Q: What does r²SCAN+U+rVV10 give for Cu2O(SeO4) (P41212)?
A: The formation energy is -0.73 eV atom⁻¹.

Task: estimate the r2SCAN result for Ag2Se (silver selenide) (I4/m).
Answer: formation energy -0.09 eV atom⁻¹
As measured, Ag2Se (α (naumannite), P212121) has a formation enthalpy of -42.73 kJ/mol (solid-state EMF cell).

Q: What does r2SCAN give for MgBeSiC2 (P3m1)?
A: The shear elastic modulus is 135 GPa and the elastic modulus (E) is 318 GPa.

Task: estimate the r²SCAN+rVV10 result for VSe (vanadium monoselenide) (R-3m).
Answer: shear elastic modulus 53 GPa and elastic modulus (E) 133 GPa

Q: What does r²SCAN+U give for NiRuTaO6 (Pmn21)?
A: The largest atom-resolved magnetic moment is 1.69 μB and the spontaneous magnetization is 0.00 T.

Q: What does r2SCAN give for GeIr2O6 (P4222) (NSP calculation)?
A: The average volume per atom is 11.5 Å3/atom.

Q: What does r2SCAN give for BaSc2O4 (Pnma)?
A: The average volume per atom is 13.4 Å3/atom.
Experiment gives BaSc2O4 (C2/c) a volume of 14.05 Å³/atom (diffraction).

Task: estimate the G0W0@r²SCAN result for LaAuO3 (Pnma).
Answer: offset of the lowest direct bandgap above the fundamental bandgap in one-shot GW before excitonic corrections 0.10 eV

Task: estimate the r2SCAN result for CaF2 (calcium fluoride) (P4/mmm).
Answer: bulk modulus K 87 GPa
Measurements on CaF2 (Fm-3m) find a bulk modulus of 82.71 GPa (single crystal).

Q: What does PBEsol+DMFT at 600 K with U = 6.5 eV give for CaTi2O4 (Cmcm) (u: 6.5, double counting: following, bands: pbesol, kelvin: 600)?
A: The relative DMFT spectral weight of the magnetic ions at the poorer gap edge (taken as 0 for no gap or a gap set by a wide band) is 0.00 %.

Q: What does r2SCAN give for SiO2 (silica) (P2/m)?
A: The formation energy is -2.79 eV atom⁻¹.
Measurements on SiO2 (α-tridymite) find a formation enthalpy of -909 kJ/mol.

Q: What does HSE06 give for YPdRuO5 (P21/c)?
A: The average volume per atom is 11.8 Å3/atom.

Q: What does the RPA on the volume (on r²SCAN's orbitals) give for Th3TlC (Pm-3m)?
A: The V_0 (RPA) is 26.71 Å3/atom.

Task: estimate the r2SCAN result for Sr3Lu2Fe2Nb2As2N6S (I4mm).
Answer: magnetic moment per atom 0.00 μB per atom

Q: What does r2SCAN give for Ru2AgGe (Fm-3m)?
A: The density ρ is 11.00 g/cc, the energy above the convex hull of competing phases is 427 meV per atom, the E_coh is 4.54 eV atom⁻¹ and the electronic density of states at the Fermi level N(E_F) is 0.91 per eV per atom.

Task: estimate the r²SCAN+DMFT at 600 K with a fixed double counting, paramagnetic result for Hf2Mn4Ga3C3 (Cmcm) (double counting: fixed, bands: r2scan, kelvin: 600).
Answer: DMFT spectral gap in the paramagnetic state 0.0 eV, maximum persistent local magnetic moment along one axis in the paramagnetic state (DMFT) 0.56 μB and largest equal-time local moment along one axis in DMFT 2.03 μB

Q: What does r2SCAN give for Sr2RuO5 (P212121)?
A: The magnetic moment per atom is 0.00 μB per atom.

Q: What does r²SCAN+rVV10 give for GaSnO2 (P21/c)?
A: The calculated VBM–CBM gap is 0.00 eV.

Q: What does PBEsol give for MoCo (P21/m)?
A: The bulk modulus K is 261 GPa.

Task: estimate the r²SCAN+U result for GaCrO3 (C2/m).
Answer: magnetic moment per atom 0.00 μB per atom

Task: estimate the r2SCAN result for Na3Os5Pb2 (P-3m1).
Answer: energy above the convex hull of competing phases 103 meV per atom, E_coh 4.97 eV atom⁻¹ and electronic density of states at the Fermi level N(E_F) 0.58 per eV per atom

Task: estimate the r²SCAN+U result for Cu2Zn3NiV4O16 (C2/m).
Answer: magnetic moment per atom 0.00 μB per atom

Q: What does r2SCAN give for La7Zr5Os3O28 (R-3m)?
A: The noncollinear stabilization energy relative to the most stable collinear configuration is 0.0 meV per magnetic atom, the energy gain of noncollinear order at fixed geometry is 22.2 meV per magnetic atom, the noncoplanar stabilization energy relative to the most stable coplanar or collinear spin configuration is 0.0 meV per magnetic atom, the stabilisation energy of the lowest-energy order found (collinear or non-collinear) with respect to the candidate's own magnetic order is 0.0 meV per magnetic atom, the net magnetic moment per magnetic atom with unconstrained spin directions is 0.00 μB and the μ₀M (noncollinearity allowed) is 0.00 T.

Task: estimate the r2SCAN result for Sm2Mn2Co15 (0001) (R-3m).
Answer: surface energy γ 2.16 J m-2

Task: estimate the r2SCAN result for Ni2Th7N5 (Cmmm).
Answer: average volume per atom 18.3 Å3/atom

Q: What does r²SCAN+rVV10 give for ZnGa2SiS6 (Pnc2)?
A: The magnetic moment per atom is 0.00 μB per atom.

Q: What does r²SCAN+U give for Mn5SiO12 (Cmmm)?
A: The formation energy is -2.01 eV atom⁻¹.

Q: What does r2SCAN give for VWN3 (Pmc21)?
A: The formation energy is -0.56 eV atom⁻¹.

Q: What does HSE06 give for FeMoO4 (I41md)?
A: The average volume per atom is 10.8 Å3/atom.

Task: estimate the r2SCAN result for InNbWN4 (P4122).
Answer: magnetic moment per atom 0.00 μB per atom

Q: What does r²SCANh give for Mg3W2H18 (R-3c)?
A: The calculated VBM–CBM gap is 5.42 eV.

Task: estimate the r2SCAN result for BaLaFe4As4 (103) (P4/mmm).
Answer: surface energy γ 0.71 J m-2